Computed values

crystal	space group	case	method	V/N [A^3/atom]	expt.
SbSO	I4/mmm	+2% uniaxial strain along [110]	r²SCAN	17.7	-
CoVSi	F-43m, No. 216	+0.8% biaxial strain parallel to (001)	r²SCAN	13.1	unstrained CoVSi (Pnma): volume = 12.23 Å³/atom (293 K, diffraction)
Al2InP2Sb	Cm, No. 8	under uniaxial strain of +1.2% in the [100] direction	r²SCAN	25.0	-
WO3 (tungstic oxide)	P-421m, No. 113	+0.75% biaxial strain parallel to (001)	r²SCAN	14.0	unstrained WO3 (P21/c): volume = 13.22 Å³/atom (diffraction)
Sc2AlF9	P-3m1	-1.6% biaxial strain in the (0001) plane	r²SCAN	14.5	-
Cu3V	Fm-3m, No. 225	-	optPBE-vdW	12.5	-
ZnMgS2	P3m1, No. 156	-	mBEEF	21.4	-
NbTi2Ge2Si4	C222, No. 21	-	MACE-MPA-0 (machine-learned potential)	14.8	-